Co-Ni compound CoNi3 (R-3m, rhombohedral)
functional: DFT-r2SCAN
net magnetic moment: 1.01 μB/atom
lab value: CoNi3 (alloy, Fm-3m): saturation moment per atom = 0.9625 μB (magnetic induction)

white tin (elemental tin), -1% uniaxial deformation along [001]
functional: GFN1-xTB (tight binding)
lowest optical phonon at the zone centre (negative if imaginary): -57.49 cm⁻¹